First-principles data

- monoclinic C2H12Ga2N2 [P2_1/c, No. 14], at 2 GPa: r2SCAN+D3(BJ) longest distance from Ga to its first shell of neighbours 1.573 Å, change in volume -12.10 %
- hexagonal LaCuSe2 [P6_3/mmc, No. 194]: TASK calculated smallest direct gap 2.997 eV
- rhombohedral Ba4CaTe5 [R-3m, No. 166]: PET-OMat-S (machine-learned potential) shear modulus (Hill average) 16.80 GPa, Young's modulus (Hill average) 42.33 GPa, elastic constant C11 49.52 GPa, elastic constant C12 16.51 GPa, elastic constant C13 21.55 GPa, elastic constant C33 46.32 GPa
- cubic Cr4NiGaS8 [F-43m, No. 216]: optB86b-vdW (remark: doubtful: it includes the strain energy of another functional's geometry) energy of formation -0.78 eV/atom
- orthorhombic Cu5Ir [Cmmm, No. 65]: PET-OMat-S (machine-learned potential) energy of formation 0.07 eV/atom
- La2Cr2CSi2 [I4/mmm], at 6 GPa: PBEsol volume 16.4 Å³/atom
- Sr2CuF6 [Cmce]: PBEsol largest spin moment on one atom 0.700 μB
- Mg4S2I3Br [Cm]: HSE06+D3(BJ) calculated band gap 3.32 eV
- triclinic Rb2Sb2SSe3 [P1, No. 1]: PBEsol+D3(BJ) (remark: doubtful: it includes the strain energy of another functional's geometry) energy of formation -0.66 eV/atom
- NpRh2Ge2 [I4/mmm], +4.5% uniaxial strain along [001], other dimensions held: LDA density of states within about 0.2 eV of the Fermi level 2.105 states/eV per atom, spin polarisation near the Fermi level 78.17 %, largest spin moment on one atom 3.627 μB, energy relative to the unstrained cell 24.16 meV/atom, uniaxial stress, positive in tension 9.638 GPa
- orthorhombic CuInSbSe4 [Imma, No. 74]: PBEsol volume 24.1 Å³/atom
- beta-TeO2, (001) biaxial strain, ε = -1.5%: HSE06+D3 lattice constant a 5.385 Å, lattice constant b 5.506 Å, lattice constant c 12.50 Å, density 5.721 g/cm³, mean distance to the nearest neighbour 1.894 Å, shortest distance from Te to its first shell of neighbours 1.890 Å; vs experiment: TeO2 (Pbca): a = 5.464, b = 5.607, c = 12.035 Å (diffraction, on the paper's own axes); unstrained TeO2 (orthorhombic, Pbca): density 5.9 g/cm³ (298 K)
- trigonal Sn6Ge5Si [P3m1, No. 156], (0001) biaxial strain, ε = -2.4%: GFN1-xTB (tight binding) energy relative to the unstrained cell 8.284 meV/atom, mean in-plane stress, positive in tension -1.899 GPa
- orthorhombic Hf2Ti2In2AlGa [Pmm2, No. 25]: SevenNet-0 (machine-learned potential) energy of formation -0.35 eV/atom
- monoclinic PbHgSe2 [C2/m, No. 12]: r2SCAN-L (remark: doubtful: it includes the strain energy of another functional's geometry) energy of formation -0.36 eV/atom
- SnHg3Se4 [I-42m]: r²SCAN energy of formation -0.19 eV/atom
- Ti4CrMoCo2 [P4/mmm]: AM05 calculated band gap 0.00 eV
- trigonal Co4Pd3Ni3 [P3m1, No. 156], +1% [11-20] uniaxial strain: HSE06 net moment 1.17 μB/atom
- rhombohedral CAl4Cl6O [R3m, No. 160]: SCAN0 calculated band gap 4.33 eV
- monoclinic Mn2TiS4 [Cm, No. 8], (001) biaxial strain, ε = -1.6%: r²SCAN net moment 1.37 μB/atom
- LiCd2InSe4 [I-42m], -3% biaxial strain in the (001) plane: HSE06 volume 27.0 Å³/atom
- trigonal SiSn [P3m1, No. 156]: evGW@r2SCAN calculated band gap 0.97 eV
- LiAlSe2 [Aem2]: PET-MAD-S 1.6 (machine-learned potential) bulk modulus 37 GPa
- rhombohedral AuNi2IO6 [R3, No. 146]: HSE06 (remark: doubtful) energy of formation -0.51 eV/atom